DFT results

At the PET-OMAD-S (machine-learned potential) level, the (100) surface plane of GeTiO₄ in Cmmm (13.0 Å film) shows a surface energy of 0.64 J/m². According to WC, ScS in Immm has a calculated band gap of 0.00 eV. When ScS (Fm-3m) is measured, the band gap is 0 eV (metallic, no gap). At the MS2 level, the (001) surface of BiPO4 in Cmcm (10.8 Å film) shows a calculated band gap of 4.10 eV. When bulk BiPO4 (P21/c) is measured, the band gap is 3.87 eV (powder, diffuse reflectance). At the rev-vdW-DF2 level, a nanosheet of MnP₂SnS₆ in C2 (1 layer) shows a mean distance to the nearest neighbour of 2.191 Å, a height between the outermost atoms of 3.355 Å and a lattice constant a of 6.316 Å. According to DFT-r2SCAN, the (001) surface of B20 NiSi in P213 (11.3 Å film) has a density of states within about 0.2 eV of the Fermi level of 0.313 states/eV per atom. According to DFT-PBEsol, K₄HgP₂ in R3̄m has a density of 2.847 g/cm³, a mean distance to the nearest neighbour of 2.892 Å, a lattice constant a of 5.610 Å, a lattice constant c of 26.90 Å and a mean distance from P to its nearest neighbour of 2.389 Å. When it is measured, a = 5.671 Å (single crystal, single-crystal X-ray diffraction). According to SevenNet-0 (machine-learned potential), the (100) surface plane of Co₂ZrSi₂ in I4/mmm (5.6 Å film) has a surface energy of 2.19 J/m². According to WC, a (101̄0) surface slab of ZnO (about 11 Å thick, with Mg for the outermost Zn) has an electron affinity of 3.78 eV. According to DFT-HSE06, the (001) surface plane of GeSiO₄ in P4̄2₁m (11.2 Å film) has an ionization potential of 7.73 eV. According to PBE+D3(BJ), MoVS₄ in P6̄m2 has a lattice constant a of 3.144 Å and a lattice constant c of 11.82 Å. At the HSE06@PBE level, the (112̄0) surface plane of MgZnSSe in P3m1 (10.0 Å film) shows an electron affinity of 3.18 eV. At the DFT (LDA) level, ZnTe in P63mc (remark: doubtful: it includes the strain energy of another functional's geometry) shows a formation energy of -0.22 eV per atom. In the lab, ZnTe (F-43m) shows a formation enthalpy of -117.57 kJ/mol. According to DFT-PBE, the (110) surface plane of CaHfIrZn in F4̄3m (7.0 Å film) has a density of states within about 0.2 eV of the Fermi level of 0.601 states/eV per atom. According to LDA (VWN), the (110) surface plane of rock salt NiO (8.6 Å film) (remark: doubtful: it includes the strain energy of another functional's geometry) has a surface energy of 1.23 J/m². According to PBE+D3(BJ), the (100) surface plane of argutite (GeO₂) (9.0 Å film) has an electron affinity of 6.41 eV. At the DFT-PBEsol level, Pd on the Ag site (site 2 of 3) in MgAg₅Cd₄ in P4/mmm (10% Pd) shows a density of states within about 0.4 eV of the Fermi level of 0.271 states/eV per atom. According to DFT-PBE, the (100) surface plane of Pb₆S₅Se in C2/m (12.8 Å film) has a mean distance to the nearest neighbour of 2.786 Å, a distance between the film's outermost nuclei of 10.90 Å and a shortest distance between two atoms of 2.750 Å. According to DFT-PBEsol, the (100) surface plane of t-ZrO₂ (9.0 Å film) has an ionization potential of 5.15 eV. At the DFT-PBE level, the (0001) surface plane of dhcp Al (4.7 Å film) shows a mean distance to the nearest neighbour of 2.840 Å, a distance between the film's outermost nuclei of 2.397 Å and a shortest distance between two atoms of 2.840 Å. According to DFT (LDA), Ge on the As site (next to 1 Ga and 3 In) in In₂Ga₂PAs₃ in R3m (8.33% Ge) (remark: doubtful: the moment doesn't fit the electron count, so bands are partly filled on this k-mesh) has a net spin moment of the cell of 0.623 μB and a largest spin moment on one atom of 0.192 μB. According to DFT-r2SCAN, the (110) surface plane of NaCl-type SnTe (4.5 Å film) has a calculated band gap of 1.02 eV. In the lab, bulk SnTe (NaCl type, Fm-3m) shows a band gap of 0.18 eV (300 K). At the r2SCAN+rVV10 level, the (110) surface of CrTaO4 in I41md (4.6 Å film) (remark: doubtful: it includes the strain energy of another functional's geometry) shows a surface energy of 1.60 J/m². According to MACE-MPA-0+D3(BJ) (machine-learned potential), a neutral vacancy on the Pb sublattice (site 3 of 3) in Pb₃ZrTi₂O₉ in P4mm (30-atom cell, from the pure elements) has a formation energy of 4.29 eV. At the DFT-PBE level, the (112̄0) surface plane of NiPt in P6̄m2 (8.2 Å film) shows a density of states within about 0.2 eV of the Fermi level of 1.513 states/eV per atom, a spin polarisation near the Fermi level of -63.58 % and a largest spin moment on one atom of 0.907 μB.